Compound; Space group; Case; Method; Remark; Result; measured
PbGeO2; Cm, monoclinic; at p = 2 GPa; LDA; -; hole effective mass (harmonic mean over directions) 2.577 m_0; -
Cd5In3; P3m1; -; PET-OMat-S (machine-learned potential); doubtful: it relaxed to a cell whose proportions differ from the given one's by over 8%; formation energy from the elements 0.01 eV atom⁻¹; -
Al5P3As2; R3m, rhombohedral; -; GFN1-xTB (tight binding); -; "C44 28.62 GPa; Poisson's ratio ν_H in the Hill approximation 0.289; empirical-model Hv 5.073 GPa; polycrystalline longitudinal sound velocity 6.232 km/s; polycrystalline transverse sound velocity 3.393 km/s; Debye temperature (elastic) 405.3 K"; -
Ni; Fm-3m; -; PW91; -; "mean density of states in a window of roughly ±0.2 eV centred on E_F 1.662 states/eV per atom; mean Fermi speed 2.838 10⁵ m/s; spin polarization around the Fermi energy -79.26 %; maximum spin magnetic moment on a single atom 0.700 μB"; ordered moment = 0.62 μB (for Ni, neutron scattering)
CoFeMn; I4mm, tetragonal; under uniaxial strain of -1% in the [110] direction; PBEsol; doubtful; "mean density of states in a window of roughly ±0.2 eV centred on E_F 1.384 states/eV per atom; mean Fermi speed 2.768 10⁵ m/s; spin polarization around the Fermi energy -22.57 %; maximum spin magnetic moment on a single atom 1.449 μB; strain energy 0.652 meV/atom; σ_uniaxial (tensile > 0) -2.265 GPa"; -
ScAlN2; R-3m; -0.5% biaxial strain in the (10-10) plane; PBEsol; -; "hole effective mass (harmonic mean over directions) 0.484 m_0; strain energy 0.870 meV/atom; avg. in-plane stress (+ = tension) -2.651 GPa"; -
PbO; -; sheet, +1% uniaxial strain along a shortest lattice vector; PBE; -; E_vac − E_VBM 4.52 eV; -
orthorhombic AgCsCl2; -; -; PBE0@PBE; -; calculated energy gap 4.65 eV; optical gap = 4.38 eV (powder, indirect, microcrystals grown with NaCl additive (Na/Ag = 0.5), Tauc plot)
GaInO3; R-3, rhombohedral; -; PBE; -; "lattice parameter a 5.305 Å; lattice parameter c 14.31 Å; theoretical density 6.642 g/cm3; mean nearest-neighbour (NN) spacing 2.013 Å; minimum first-shell coordination distance d_min of In 2.134 Å; longest In bond length in the first coordination shell 2.306 Å"; -
h-boron nitride; -; -; PBE; doubtful; hole effective mass (harmonic mean over directions) 0.938 m_0; -
Au2Sc; I4/mmm, tetragonal; -; PBE; -; mean atomic volume 18.8 Å^3/atom; -
Ti3W3ZrHfSi8; Pmm2, orthorhombic; under biaxial strain of +2.4% in the (001) plane; PBE; -; mean atomic volume 16.0 Å^3/atom; -
SnAg3; P-6m2, hexagonal; -; LDA; -; mean atomic volume 18.1 Å^3/atom; SnAg3 (Pmmn): volume = 18.49 Å³/atom (diffraction)
GeSb2Se2Te2; -; nanosheet; r2SCAN; doubtful: it includes the strain energy of another functional's geometry; formation energy from the elements -0.13 eV atom⁻¹; -
Lu2ScIn9; P-3m1; -; PBE; -; mean density of states in a window of roughly ±0.4 eV centred on E_F 0.438 states/eV per atom; -
Cu3Au-type Ni3Mn; -; under biaxial strain of -0.5% in the (111) plane; PBEsol; -; "density of states at the Fermi level 1.095 states/eV per atom; mean Fermi speed 2.284 10⁵ m/s; spin polarization around the Fermi energy 5.50 %; maximum spin magnetic moment on a single atom 3.040 μB; strain energy 0.859 meV/atom; avg. in-plane stress (+ = tension) -2.337 GPa"; unstrained Ni3Mn (Pm-3m): ordered moment = 3.2 μB (for Mn, ordered alloy)